Task: estimate the HISS result for AlV₂ (Cmcm, No. 63) ((010) in-plane biaxial strain of +2%).
Answer: volume per atom 14 Å³/atom

Q: What does SevenNet-l3i5+D3(BJ) (machine-learned potential) give for HgRbCsO₂ (I4mm, No. 107)?
A: The volume per atom is 27 Å³/atom.

Task: estimate the SevenNet-0 (machine-learned potential) result for CuSrGe₂Si (I4mm, No. 107).
Answer: volume per atom 20 Å³/atom

Q: What does SCAN give for Sc₂PO (R3̄m, No. 166)?
A: The volume per atom is 15 Å³/atom.

Task: estimate the r2SCAN+rVV10+SOC result for RuNi2Al3 (P4/mmm).
Answer: volume per atom 12 Å³/atom

Q: What does LDA give for Sn3Ge2Si3 (P3m1)?
A: The volume per atom is 25 Å³/atom.

Q: What does LDA give for CoRhSi4 (P4/mmm)?
A: The volume per atom is 13 Å³/atom.

Q: What does optB88-vdW give for TlLi₂AsI₆ (R3̄, No. 148) ([0001] axis strained uniaxially by -1%)?
A: The volume per atom is 37 Å³/atom.

Task: estimate the MACE-MPA-0 (machine-learned potential) result for Sn₂AsSe (R3̄m, No. 166).
Answer: volume per atom 26 Å³/atom

Task: estimate the PET-OMAD-S (machine-learned potential) result for SnGe5 (P63mc).
Answer: volume per atom 25 Å³/atom

Task: estimate the LDA result for BaAsO₃ (Fm3̄m, No. 225).
Answer: volume per atom 13 Å³/atom

Task: estimate the SG4 result for Al₂Pt₃La (P6/mmm, No. 191).
Answer: volume per atom 18 Å³/atom

Q: What does r2SCAN give for GaSi₅ (P3̄m1, No. 164)?
A: The volume per atom is 15 Å³/atom.

Q: What does HSE06 give for Cd4SSe3 (R3m)?
A: The volume per atom is 28 Å³/atom.

Q: What does LDA give for MoTa3Nb2C3 (P3m1)?
A: The volume per atom is 13 Å³/atom.

Task: estimate the r2SCAN result for Sc5C3N (P63mc).
Answer: volume per atom 16 Å³/atom

Q: What does PET-MAD-S 1.6 (machine-learned potential) give for CdMgSi₂As₄ (I4̄, No. 82) ([110] axis strained uniaxially by +2.4%)?
A: The volume per atom is 24 Å³/atom.

Q: What does B3LYP give for AlInAsSb (Pmm2, No. 25)?
A: The volume per atom is 30 Å³/atom.

Q: What does PBEsol give for Ta6O (C2/m) (+1.2% biaxial strain in the (001) plane)?
A: The volume per atom is 16 Å³/atom.

Q: What does MACE-MPA-0 (machine-learned potential) give for TiHfAl₄O₁₀ (Amm2, No. 38)?
A: The volume per atom is 11 Å³/atom.

Q: What does AM05 give for Ga₄InP₃Sb₂ (R3m, No. 160)?
A: The volume per atom is 25 Å³/atom.

Task: estimate the r2SCAN result for NaCl (P63/mmc).
Answer: volume per atom 27 Å³/atom
Measurements on NaCl (Fm-3m) find a volume of 22.19 Å³/atom (diffraction).

Task: estimate the r2SCAN result for ThHfSi₂O₈ (I4̄m2, No. 119).
Answer: volume per atom 12 Å³/atom

Task: estimate the SevenNet-l3i5 (machine-learned potential) result for NbPtAl2 (P4/mmm) (+0.75% uniaxial strain along [001]).
Answer: volume per atom 16 Å³/atom

Q: What does AM05 give for BaSb₂O₆ (Pbam, No. 55)?
A: The volume per atom is 14 Å³/atom.
When BaSb2O6 (P-31m) is measured, the volume is 15.59 Å³/atom (294 K, diffraction).

Task: estimate the r2SCAN result for Mo₂SrBaO₈ (Pm, No. 6).
Answer: volume per atom 16 Å³/atom

Task: estimate the MS-B86bl result for ZrMgSb (P4/nmm, No. 129).
Answer: volume per atom 23 Å³/atom

Q: What does Stillinger-Weber (force field) give for Zn₄CdSe₂Te₃ (R3m, No. 160)?
A: The volume per atom is 27 Å³/atom.

Task: estimate the PET-OMAD-S (machine-learned potential) result for PdHf₂Te₆ (R3̄, No. 148).
Answer: volume per atom 28 Å³/atom

Q: What does PBEsol give for AlGaInSb₃ (Cc, No. 9)?
A: The volume per atom is 31 Å³/atom.

Q: What does r2SCAN give for Al₄W₂Nb₃Ti₃ (I4/mmm, No. 139)?
A: The volume per atom is 16 Å³/atom.

Task: estimate the HSE06 result for NiCuSb2 (P-3m1).
Answer: volume per atom 18 Å³/atom
When it is measured, the volume is 18.26 Å³/atom (diffraction).